Simulation summary

1. Y4Sn3Si5 (space group C2): LDA (remark: doubtful: it includes the strain energy of another functional's geometry) formation energy -0.4 eV/atom
2. NaRuFeP2 (space group I-4m2): PET-OMat-S (machine-learned potential) formation energy -0.5 eV/atom
3. Cr2Rh3 (space group I4/mmm): r²SCAN (remark: doubtful: a missing or small moment may come from starting with too little spin, or none) formation energy 0.1 eV/atom
4. CsMgP (space group P4/nmm): MACE-MPA-0 (machine-learned potential) formation energy -0.6 eV/atom
5. MgLa2HfO6 (space group R-3): r²SCAN formation energy -3.7 eV/atom
6. TiSn3SSe7 (space group P3m1): LAK (remark: doubtful: it includes the strain energy of another functional's geometry) formation energy -0.5 eV/atom
7. NbMo2Se2Te4 (space group P3m1): r²SCAN (remark: doubtful: it includes the strain energy of another functional's geometry) formation energy -0.5 eV/atom
8. spinel-type Li2MoO4: AM05 (remark: doubtful: it includes the strain energy of another functional's geometry) formation energy -2.2 eV/atom; vs lab value: Li2MoO4 (R-3): formation enthalpy = -1520 kJ/mol (298.15 K, National Bureau of Standards evaluation of thermochemical measurements)
9. ZrTi3N2 (space group Imma): SevenNet-l3i5 (machine-learned potential) formation energy -1.3 eV/atom
10. ZnHfO3 (space group R3c): HSE06 formation energy -2.8 eV/atom
11. Sn2SSeTe2 (space group C2), C2 ordered phase, 50% dissimilar pairs: PBEsol formation energy -0.2 eV/atom
12. Cu4CdHgBr8 (space group Amm2): optB88-vdW formation energy -0.7 eV/atom